Calculated properties

We ran r²SCAN on MoNd₂O₆ (I4₁/acd, tetragonal) (for T = 300 K) and found that its phononic part of the thermal conductivity is 3.1 W/mK, its lattice contribution to thermal conductivity in the isotopically pure limit is 3.2 W/mK, its lattice thermal conductivity κ_L for 100 nm grains is 2.7 W/mK, its thermal diffusivity due to phonons is 1.4 mm²/s, its isochoric heat capacity per unit volume is 2.25 MJ/(m³ K) and its heat-capacity-weighted anharmonic linewidth (% of frequency) is 3.0. We ran r²SCAN on AlCuGeSe₄ (I4̄, tetragonal) (for T = 300 K) and found that its phononic part of the thermal conductivity is 7.0 W/mK, its lattice contribution to thermal conductivity in the isotopically pure limit is 7.1 W/mK, its lattice thermal conductivity κ_L for 100 nm grains is 3.3 W/mK, its thermal diffusivity due to phonons is 4.3 mm²/s, its isochoric heat capacity per unit volume is 1.64 MJ/(m³ K) and its heat-capacity-weighted anharmonic linewidth (% of frequency) is 1.4. When KCdSb (P4/nmm) (at 300 K) is calculated with r2SCAN+rVV10, the lattice contribution to the thermal conductivity parallel to a is 2.1 W/mK, the phonon thermal conductivity along b is 2.1 W/mK and the lattice thermal conductivity along [001] is 1.1 W/mK. In the lab, it shows a thermal conductivity of 0.82 W/(m K) (polycrystal, 300 K, less the electrons' part). When ScAuBa₂O₄ (P4/mmm, tetragonal) (for T = 300 K) is calculated with r²SCAN, the lattice contribution to the thermal conductivity parallel to a is 3.5 W/mK, the phonon thermal conductivity along b is 3.5 W/mK and the lattice thermal conductivity along [001] is 3.7 W/mK. When Au₂BaSiSe₄ (I222, orthorhombic) (for T = 300 K) is calculated with r2SCAN+rVV10, the lattice contribution to the thermal conductivity parallel to a is 1.6 W/mK, the phonon thermal conductivity along b is 0.51 W/mK and the lattice thermal conductivity along [001] is 1.1 W/mK. When TaFeSr₂O₆ (P2₁/c, monoclinic) (for T = 600 K) is calculated with r2SCAN+U, the phononic part of the thermal conductivity is 2.0 W/mK, the lattice contribution to thermal conductivity in the isotopically pure limit is 2.0 W/mK, the lattice thermal conductivity κ_L for 100 nm grains is 2.0 W/mK, the thermal diffusivity due to phonons is 0.66 mm²/s, the isochoric heat capacity per unit volume is 3.11 MJ/(m³ K) and the heat-capacity-weighted anharmonic linewidth (% of frequency) is 7.5. When ordered Mg₀.₅Hg₀.₅Se (P2₁/m, monoclinic) (for T = 300 K) is calculated with r2SCAN+rVV10, the phononic part of the thermal conductivity is 1.6 W/mK, the lattice contribution to thermal conductivity in the isotopically pure limit is 1.6 W/mK, the lattice thermal conductivity κ_L for 100 nm grains is 1.4 W/mK, the thermal diffusivity due to phonons is 0.99 mm²/s, the isochoric heat capacity per unit volume is 1.63 MJ/(m³ K) and the heat-capacity-weighted anharmonic linewidth (% of frequency) is 4.6. When La₃SiN₄F (Pnma, orthorhombic) (for T = 300 K) is calculated with r²SCAN, the phononic part of the thermal conductivity is 2.4 W/mK, the lattice contribution to thermal conductivity in the isotopically pure limit is 2.5 W/mK, the lattice thermal conductivity κ_L for 100 nm grains is 1.9 W/mK, the thermal diffusivity due to phonons is 1.1 mm²/s, the isochoric heat capacity per unit volume is 2.22 MJ/(m³ K) and the heat-capacity-weighted anharmonic linewidth (% of frequency) is 2.7.